DFT results

r²SCAN run on CaLi₂Sb₂Te₃Ti₃ (No. 160) finished: volume = 24 Å³ per atom
r2SCAN+rVV10 run on Pt₂Sb₃V (No. 194) finished: volume = 21 Å³ per atom
r²SCAN run on GeO₅SiZn (No. 15) finished: volume = 11 Å³ per atom
r2SCAN+U run on CuFeO2 (I-4m2) finished: volume = 14 Å³ per atom [experiment: CuFeO2 (R-3m): volume = 11.41 Å³/atom (diffraction)]
r²SCAN run on Ba₃BiO₄Sn (No. 39) finished: volume = 22 Å³ per atom
r²SCAN run on C₂N₂OSi₄ (No. 62) finished: volume = 11 Å³ per atom
r2SCAN+U run on AlWO4 (P-1) finished: volume = 10 Å³ per atom [experiment: AlWO4 (C2/m): volume = 9.78 Å³/atom (diffraction)]
r²SCAN run on Co₈GaMn₈Ti₁₅ (No. 216) finished: volume = 13 Å³ per atom
r2SCAN+rVV10 run on As₈Be₇Mg₅ (No. 156) finished: volume = 16 Å³ per atom
r2SCAN+U run on CrO₃PtZn (No. 156) finished: volume = 11 Å³ per atom
r²SCAN run on ZnTa2O5 (P21/c) finished: volume = 13 Å³ per atom
r²SCAN run on LiPS₂Zr₂ (No. 194) finished: volume = 18 Å³ per atom
r²SCAN run on HfMoRu (No. 164) finished: volume = 16 Å³ per atom
r²SCAN run on MnSi₂W₄ (No. 11) finished: volume = 14 Å³ per atom
r²SCAN run on As₃Ni₄Sb (No. 11) finished: volume = 15 Å³ per atom
r2SCAN+rVV10 run on Ni3In2Pb5 (I4/mmm), no spin finished: volume = 22 Å³ per atom
r²SCAN run on CaMgO₅Rh₂ (No. 194) finished: volume = 11 Å³ per atom
r2SCAN+rVV10 run on Ti2RuO7 (P21/c) finished: volume = 10 Å³ per atom
r²SCAN run on alpha-Ni₂O₄Si finished: volume = 10 Å³ per atom [experiment: volume = 10.10 Å³/atom (298 K, diffraction)]
r2SCAN+rVV10 run on As₂O₅Zr (No. 60) finished: volume = 14 Å³ per atom
r²SCAN run on Al₆Fe₃MoSi₂ (No. 21), spin-paired calculation finished: volume = 13 Å³ per atom
r²SCAN run on Ba₃O₅P₂Sc₂V₂ (No. 139) finished: volume = 17 Å³ per atom
r2SCAN+U+rVV10 run on BiFe₃O₆ (No. 19) finished: volume = 11 Å³ per atom
r²SCAN run on FeGaAl (Fdd2), no spin finished: volume = 13 Å³ per atom
r2SCAN+U+rVV10 run on GeMnO₄Pb (No. 62) finished: volume = 15 Å³ per atom
r2SCAN+rVV10 run on CuMo₂PtS₆ (No. 62) finished: volume = 17 Å³ per atom
PBEsol run on CaCeEuYBi2Au2O12 (P1) finished: volume = 14 Å³ per atom
r2SCANh run on O₄PdTi (No. 119) finished: volume = 12 Å³ per atom
r2SCAN+rVV10 run on RhAs (Pnma) finished: volume = 15 Å³ per atom [experiment: volume = 15.09 Å³/atom (diffraction)]
r2SCAN+U run on Al₂CaMnO₆ (No. 151) finished: volume = 11 Å³ per atom
HSE06 run on BMnO₄V (No. 62) finished: volume = 9 Å³ per atom
r²SCAN run on GeN₄Zr₂ (No. 227) finished: volume = 12 Å³ per atom